According to r2SCAN meta-GGA, Pb2HgMgAs4 [C2, monoclinic] has a computed energy gap of 0.00 eV.
At the r2SCAN meta-GGA level, the (0 0 1) SnO2 surface [Pnma, orthorhombic] (5.6 Å thin film) shows a computed energy gap of 1.95 eV. In the lab, SnO2 (phase not stated) shows a band gap of 3.5 eV (approximate value, undoped n-type).
According to HISS, the (1 1 0) CsHO surface [Pnma, orthorhombic] (9.2 Å thin film) has a computed energy gap of 4.80 eV.
At the DFT (PBEsol) level, Al2Co4ScZr [P4/mmm, tetragonal] shows a computed energy gap of 0.00 eV.
According to DFT-LDA, Ag3Pd3CaSr2Ba3 [C2, monoclinic] has a computed energy gap of 0.00 eV.
According to HISS, ZnMgO2 [P4/nmm, tetragonal] has a computed energy gap of 4.93 eV. As measured, ZnMgO2 (alloy, P63mc) has a band gap of 4.5 eV (film).
At the HSE06 hybrid DFT level, Mg5STe2Se2 [Cm, monoclinic] shows a computed energy gap of 2.88 eV.
According to vdW-DF-C09, the (1 0 0) BiCaLi surface [Pnma, orthorhombic] (7.7 Å thin film) has a computed energy gap of 0.67 eV.
According to HSE06 hybrid DFT, CuCoTi2 [Fm-3m, cubic] has a computed energy gap of 0.00 eV.
According to r2SCAN meta-GGA, the (1 1 0) Pd2B surface [Pnnm, orthorhombic] (13.8 Å thin film) has a computed energy gap of 0.00 eV.
At the HSE06 hybrid DFT level, the (1 1 0) Nb3SiN surface [Cmcm, orthorhombic] (9.4 Å thin film) shows a computed energy gap of 0.00 eV.
At the DFT (PBEsol) level, the (010) surface of Pb4SSeTe2 [Cm] (11.0 Å film) shows a computed energy gap of 0.58 eV.
According to HSE06 hybrid DFT, the (1 0 0) Cu2Au3Pd3 surface [Immm, orthorhombic] (9.8 Å thin film) has a computed energy gap of 0.00 eV.
At the HSEsol level, Ge6As4SbP [Cm] shows a computed energy gap of 0.85 eV.
According to WC, Bi2CuU [P4/nmm, tetragonal] (remark: not the ground state) has a computed energy gap of 0.00 eV.
According to HISS, the (1 0 0) β-NaFeO2-type InLiS2 surface (3.4 Å thin film) has a computed energy gap of 4.01 eV. As measured, bulk InLiS2 (orthorhombic, Pna21) has a band gap of 3.57 eV.
According to HSE06 hybrid DFT, the (1 1 1) GaMg3 surface [Pm-3m, cubic] (5.0 Å thin film) has a computed energy gap of 0.00 eV.
According to DFT-LDA, SbNS [P21/c] has a computed energy gap of 1.08 eV.
At the mBEEF level, CoNi [C2/m] shows a computed energy gap of 0.00 eV.
According to vdW-DF, PbNi5As [P4/mmm, tetragonal] has a computed energy gap of 0.00 eV.
According to HSE12s, the (0 1 0) CuPd2Pt surface [Cmcm, orthorhombic] (7.7 Å thin film) has a computed energy gap of 0.00 eV.
At the HSE06 hybrid DFT level, the (100) surface of MgNb2S4 [Pnnm] (5.7 Å film) shows a computed energy gap of 0.79 eV.
According to r2SCAN meta-GGA, GeSi2 [I41/amd, tetragonal] has a computed energy gap of 0.65 eV.
At the DFT (PBEsol) level, the (1 0 0) Na2K3I5 surface [Immm, orthorhombic] (9.5 Å thin film) shows a computed energy gap of 3.38 eV.
According to HSE06 hybrid DFT, Sc8P2As2BiSb3 [C2/m, monoclinic] has a computed energy gap of 0.00 eV.
According to DFT (PBEsol), the (1 1 0) AgSc4Mg surface [P4/mmm, tetragonal] (9.2 Å thin film) has a computed energy gap of 0.00 eV.
According to r²SCAN+D3(BJ)-ATM, the (010) surface of LaYPt2 [Amm2] (7.6 Å film) has a computed energy gap of 0.00 eV.
At the HISS level, the (11-20) surface of InGa4NAs4 [R3m] (7.8 Å film) shows a computed energy gap of 1.87 eV.
At the HSE06 hybrid DFT level, the (1 0 1) In4AuNi surface [P4/mmm, tetragonal] (7.3 Å thin film) shows a computed energy gap of 0.00 eV.
According to mBEEF, Al4Ni4CoTi [Cm, monoclinic] has a computed energy gap of 0.00 eV.
At the PBEsol+D3(BJ) level, K2CN2 [C2/m] shows a computed energy gap of 3.18 eV.
At the LDA+SOC level, MoNbSe2Te2 [Cm, monoclinic] shows a computed energy gap of 0.00 eV.